CaMnTiN3 [Cmcm] | r²SCAN | calculated smallest direct gap: 0.65 eV
TcCaO3 [R-3c] | HSE06 | calculated smallest direct gap: 2.79 eV
AuSnBO4 [P21/c] | r2SCAN+rVV10 | calculated smallest direct gap: 0.65 eV
VCa2O4 [Pbca] | HSE06 | calculated smallest direct gap: 2.73 eV | calculated density: 3.83 g cm⁻³ | formation energy with respect to competing phases: 17 meV per atom
MoV2O8 [P-1] | HSE06 | calculated smallest direct gap: 3.01 eV
ScAgO2 [R-3m] | HSE06 | calculated smallest direct gap: 3.87 eV | bandgap calculated with spin–orbit coupling (SOC): 2.76 eV [expt.: optical gap 3.8 eV (powder, diffuse reflectance)]
WRh2O6 [P321] | r2SCANh | calculated smallest direct gap: 2.31 eV | bandgap calculated with spin–orbit coupling (SOC): 2.15 eV | calculated density: 8.49 g cm⁻³ | formation energy with respect to competing phases: 17 meV per atom
Al2AgLiS4 [I-4] | r2SCANh | calculated smallest direct gap: 4.23 eV | bandgap calculated with spin–orbit coupling (SOC): 3.95 eV | calculated density: 3.01 g cm⁻³ | formation energy with respect to competing phases: 0 meV per atom